{"formula": "cubic Rb2ReCl6", "sg": "Fm-3m, #225", "case": "on the lattice of K2ReCl6", "xc": "SCAN", "largest spin moment on one atom [μB]": 2.246}
{"formula": "HgIrF6", "sg": "R-3", "xc": "LDA", "remark": "doubtful: the smearing may have much effect on the result", "largest spin moment on one atom [μB]": 0.504}
{"formula": "tetragonal Cs3CrO8", "sg": "I-42m, #121", "xc": "HSE06", "largest spin moment on one atom [μB]": 1.153}
{"formula": "cubic Mn3B7O13Br", "case": "spins parallel", "xc": "TASK", "largest spin moment on one atom [μB]": 4.644}
{"formula": "triclinic MnC18N5H16O4", "sg": "P-1, #2", "case": "+3% uniaxial strain along [001]", "xc": "rVV10", "largest spin moment on one atom [μB]": 3.200, "energy relative to the unstrained cell [meV/atom]": 0.871, "uniaxial stress, positive in tension [GPa]": 0.891}
{"formula": "cubic C4H12Br4FeAs", "sg": "F-43m, #216", "xc": "LDA+U", "largest spin moment on one atom [μB]": 3.942}
{"formula": "L12 MnPt3", "case": "spins parallel", "xc": "r2SCAN+SOC", "largest spin moment on one atom [μB]": 3.979, "largest orbital moment on one atom, in size [μB]": 0.019, "measured": "MnPt3 (Pm-3m): ordered moment 3.6 μB (for Mn)"}
{"formula": "tetragonal Cs2MnF2Cl4", "sg": "I4/mmm, #139", "xc": "WC", "largest spin moment on one atom [μB]": 2.748, "magnetocrystalline anisotropy (positive for an easy axis) [meV/atom]": -0.011, "magnetocrystalline anisotropy per volume (positive for an easy axis) [MJ/m³]": -0.068, "orbital moment of the most magnetic element [μB]": 0.007}
{"formula": "tetragonal KMnF3", "sg": "I4/mcm, #140", "case": "+3% uniaxial strain along [001]", "xc": "HSE06", "remark": "not the ground state", "largest spin moment on one atom [μB]": 4.653, "measured": "KMnF3 (Pnma): ordered moment 4.8 μB (for Mn, give or take 0.2, at 10 K, by neutron diffraction, on a powder)"}
{"formula": "K2CuC2O6", "sg": "Fdd2", "xc": "r2SCAN+D3(BJ)", "largest spin moment on one atom [μB]": 0.668}
{"formula": "CrRuIrGa", "sg": "R3m", "xc": "HSEsol", "largest spin moment on one atom [μB]": 2.645}
{"formula": "trigonal Co2Ga2Se5", "sg": "P-3m1, #164", "xc": "HSE06+SOC", "largest spin moment on one atom [μB]": 1.389, "largest orbital moment on one atom, in size [μB]": 0.139}